DFT results

| crystal | symmetry | system | measured | method | remark | result |
|---|---|---|---|---|---|---|
| Mg2ZnTe3 | No. 9 | - | - | r²SCAN+rVV10 | - | magnetic moment 0.00 μB per atom |
| BiAlTe2(0001) slab | No. 164 | - | - | r²SCAN+rVV10 | - | vacuum work function 4.48 eV |
| Ac2TiO5 | No. 14 | V_O defect | - | r²SCAN, against HSE06's band edges | - | acceptor level above the VBM 4.86 eV |
| LuTi5Pt5AuGe6 | No. 25 | He_i defect | - | r2SCAN meta-GGA | - | He–host binding energy for a single guest atom -0.99 eV; partial atomic volume of a single added He atom 2.9 Å³; difference in total cell magnetic moment (with minus without one interstitial He atom) 0.00 Bohr magnetons |
| antiperovskite Mg3SbN | - | - | - | r2SCAN meta-GGA | - | modulus of rigidity (G) 68 GPa; modulus of elasticity in tension 162 GPa |
| Sb(N3)3 (antimony(III) azide) | No. 2 | - | - | r²SCAN+rVV10 | - | ρ 2.92 g/cm^3; signed distance to the hull of all other phases (positive above) 606 meV atom⁻¹; cohesive energy 4.02 eV per atom |
| ScAl(BO3)2 | No. 13 | - | - | r2SCAN meta-GGA | - | formation enthalpy -3.08 eV per atom |
| HfZr2S(101) slab | No. 86 | - | - | r2SCAN meta-GGA | - | surface energy γ 1.60 J/m² |
| Ir6Pt2B8Br3 | No. 2 | - | - | r2SCAN meta-GGA | - | ρ 8.66 g/cm^3; signed distance to the hull of all other phases (positive above) 59 meV atom⁻¹; cohesive energy 5.94 eV per atom; DOS at EF 0.09 per eV per atom |
| ZrTaC2(10-13) slab | No. 194 | - | - | r2SCAN meta-GGA | - | surface energy γ 2.53 J/m² |
| BiHfTaO6 | P312 | - | - | r2SCAN meta-GGA | - | ρ 8.93 g/cm^3; signed distance to the hull of all other phases (positive above) 71 meV atom⁻¹; cohesive energy 6.55 eV per atom |
| Sc2TiN3 | No. 12 | - | - | r2SCAN meta-GGA | - | calculated VBM–CBM gap 0.00 eV |
| CeCoGe2 | No. 63 | - | - | r2SCAN meta-GGA | - | maximum local magnetic moment 0.84 Bohr magnetons; magnetic polarization J 0.00 T; absolute value of the spin polarization at EF 0.00 %; energy gain of the FM state over the most stable alternative spin configuration -16 meV per magnetic atom |
| RuSi | Pnma | - | RuSi (cubic): density = 8.246 g/cm³ | DFT (PBEsol) | - | ρ 8.08 g/cm^3; signed distance to the hull of all other phases (positive above) 105 meV atom⁻¹; DOS at EF 0.66 per eV per atom |
| ordered Hf0.5Zr0.5O2 | No. 7 | - | - | r2SCAN meta-GGA | - | average volume per atom 11.3 Å³/atom |
| ZnGa2SiAs4(102) slab | No. 121 | - | - | r²SCAN+rVV10 | - | ionization potential (IP) 5.22 eV |
| BiRhWO6 | P3 | - | - | r2SCAN meta-GGA | - | average volume per atom 13.1 Å³/atom |
| SnSe2 (tin(IV) selenide) | No. 227 | - | SnSe2 (P-3m1): volume = 25.74 Å³/atom (diffraction) | r²SCAN+rVV10 | - | average volume per atom 26.6 Å³/atom |
| HfW7(011) slab | No. 12 | - | - | r2SCAN meta-GGA | - | surface energy γ 3.22 J/m² |
| BaPdSnSe4 | No. 140 | start: r²SCAN | - | GW (G0W0 from r²SCAN) | - | calculated VBM–CBM gap 2.05 eV |
| Lu2Ni17 | No. 194 | elements: metals | - | r2SCAN meta-GGA | another defect is cheaper | minimum site-exchange energy of two unlike atoms 2.50 eV |
| LaZr35 | No. 191 | - | - | r2SCAN meta-GGA | - | modulus of rigidity (G) 47 GPa; modulus of elasticity in tension 121 GPa |
| Cu6PtO8 | No. 47 | - | - | r2SCAN meta-GGA | - | bulk modulus B 118 GPa |
| NaSr2YMg8N8 | No. 12 | - | - | a fit to the RPA's screening (on r²SCAN's bands) | - | inverse screening length 1.29 Å⁻¹ |